First-principles data

Formula	Symmetry	System	Theory	Result	expt.
TaNb3S8	R3m	-	GFN1-xTB (tight binding)	volume 16.0 Å³ per atom	-
Co₃PtGe₂Si₂	Pm	under 6 GPa	PET-MAD-S 1.6 (machine-learned potential)	volume 12.6 Å³ per atom	-
ordered W₀.₅Mo₀.₅Te₂	-	atomically thin sheet, biaxially strained in plane by -1%	DFT-PBEsol	hole mass (harmonic mean over directions) 0.568 m_e; energy relative to the unstrained cell 2.640 meV/atom; mean in-plane stress, positive in tension -1.168 N/m	-
MgSiAs₂O₈	Amm2	under uniaxial strain of +2% in the [010] direction	DFT-r2SCAN	energy relative to the unstrained cell 3.614 meV/atom; uniaxial stress, positive in tension 5.395 GPa	-
IrCoMo	Imma	-	DFT-r2SCAN	computed band gap 0.00 eV	-
Mn₂ScInO₆	P3̄m1	ferromagnetic (0001) planes stacked antiferromagnetically	DFT-PBEsol	density of states within about 0.2 eV of the Fermi level 0.134 states/eV per atom; largest spin moment on one atom 3.323 μB; energy relative to the ferromagnetic start -1.40 meV per Mn atom	-
Sr3O2S	P-3m1	-	DFT-PBEsol	formation energy -2.53 eV per atom	-
antimony(III) sulfide	R3̄m	-	DFT (LDA)	volume 22.7 Å³ per atom	Sb2S3 (Pnma): volume 24.16 Å³/atom (diffraction)